Calculated properties

Compound, Space group, System, Functional, Remark, Average volume per atom [Å³/atom], experimental value
InGa₃O₆, "R3, rhombohedral", -, r2SCAN, -, 10, -
Sr₂ZrTiO₆, "P4/mmm, tetragonal", -, rigid-ion Morse (force field), -, 13, -
farringtonite Mg₃P₂O₈, "P2₁/c, monoclinic", -, PET-MAD-S 1.6 (machine-learned potential), -, 12, volume 10.99 Å³/atom (diffraction)
TiMoCo₆, "P6̄m2, hexagonal", ε_biax = -2.4% in the (0001) plane, EAM (force field), -, 12, -
Ga₃PAsSb, "P3m1, trigonal", ε_biax = +0.75% in the (0001) plane, LDA, -, 23, -
NaCoCl₃, "Cmcm, orthorhombic", ε_biax = +0.8% in the (001) plane, PBE, doubtful: the cell isn't fully relaxed, 20, -
MgZn₂O₃, "P3̄m1, trigonal", -, rigid-ion Morse (force field), -, 9, -
GeSi₂C₂Sn, "Cm, monoclinic", ε_biax = +1.5% in the (100) plane, PBE, -, 16, -
V₄P₂O, "P6̄m2, hexagonal", -, PBE, -, 13, -
tetragonal ruthenium sesquisilicide, -, -1.5% strain applied along the [001] axis, PET-MAD-S 1.6+D3(BJ) (machine-learned potential), -, 13, unstrained Ru2Si3 (P-4c2): volume 13.47 Å³/atom (diffraction)
MgHo₂Co₂, "Cmmm, orthorhombic", -, PBE, -, 21, -
CuZnO₂, "Pmma, orthorhombic", -, rVV10, -, 13, -